Calculations on PtTe2 (space group P-3m1) with rev-vdW-DF2 yield an atomic volume of 26.0 Å^3/atom. In experiments on it, the volume is 24.43 Å³/atom (diffraction).
With MACE-MPA-0 (machine-learned potential), we obtain for LiRuF₆ (space group R3̄) an atomic volume of 14.4 Å^3/atom.